First-principles data

| Crystal | Symmetry | Case | Theory | Remark | Maximum zone-center phonon frequency (no LO-TO splitting) [cm-1] | experimental value |
|---|---|---|---|---|---|---|
| ZrRhSb | F-43m | - | GGA-PBEsol | without LO-TO splitting | 212 | - |
| InSiTe₃ | P3̄1m, #162 | under biaxial strain of +2.4% in the (0001) plane, other dimensions fixed | MACE-MPA-0+D3(BJ) (machine-learned potential) | without LO-TO splitting | 484 | - |
| NaZn₂GaO₄ | I4̄2m, #121 | (110)-plane biaxial strain: +1% | GGA-PBEsol | without LO-TO splitting | 626 | - |
| Rh5Cu | P4/mmm | at 8 GPa | GGA-PBEsol | without LO-TO splitting | 275 | - |
| Al₅As₂Sb₃ | R3̄m, #166 | (112̄0)-plane biaxial strain: -1% | GGA-PBEsol | without LO-TO splitting | 288 | - |
| W₂IrPt | P4/mmm, #123 | - | PET-OMAD-S (machine-learned potential) | without LO-TO splitting | 175 | - |
| Lu2ScSn3O6 | C2/m | - | GGA-PBEsol | without LO-TO splitting | 564 | - |
| C₂HgN₂ | I4̄2d, #122 | - | HSE06+D3(BJ) | without LO-TO splitting | 2319 | highest zone-centre phonon 2194 cm⁻¹ (infrared spectroscopy) |
| Ti₂PtPd | Cmmm, #65 | - | EAM (force field) | without LO-TO splitting | 283 | - |
| SnGe₂SiO₈ | Immm, #71 | - | r²SCAN | without LO-TO splitting | 887 | - |
| Mg₂ScNbO₆ | C2/m, #12 | - | MACE-MPA-0 (machine-learned potential) | without LO-TO splitting | 765 | - |
| RbLiGa2S4 | I-4 | +3% biaxial strain in the (100) plane, other dimensions held | PET-OMAD-S (machine-learned potential) | without LO-TO splitting | 344 | - |
| RbK5P2 | P3m1 | +0.75% biaxial strain in the (0001) plane | GGA-PBEsol | without LO-TO splitting | 170 | - |
| SrMgC₂O₆ | R3̄, #148 | - | SevenNet-l3i5 (machine-learned potential) | without LO-TO splitting | 1406 | - |
| sodium tin bromide | Cmc2₁, #36 | under biaxial strain of +1.5% in the (010) plane, other dimensions fixed | rVV10 | without LO-TO splitting | 175 | - |
| InAl₃As₂Sb₂ | R3m, #160 | at 6 GPa | LDA | without LO-TO splitting | 404 | - |
| In3Ga3Sb2P4 | Cm | - | GGA-PBEsol | without LO-TO splitting | 341 | - |
| GeCO₂Cl | C2/m, #12 | - | GGA-PBEsol | without LO-TO splitting | 1667 | - |
| AlYGaSn | Pmmm, #47 | - | GGA-PBEsol | without LO-TO splitting | 247 | - |
| IrPtNiAl₃ | P4mm, #99 | - | MACE-MPA-0 (machine-learned potential) | without LO-TO splitting | 366 | - |
| Mo2SiGe | Cmmm | - | GGA-PBEsol | without LO-TO splitting | 402 | - |
| TiMnRhSn | F-43m | on the lattice of TiMnRhGe | GGA-PBEsol | without LO-TO splitting | 300 | - |
| NiZrO₃ | R3̄, #148 | (101̄0)-plane biaxial strain: +0.5% | HSE | without LO-TO splitting | 670 | - |
| Sc₆InN₇ | R3̄, #148 | - | r²SCAN | without LO-TO splitting | 593 | - |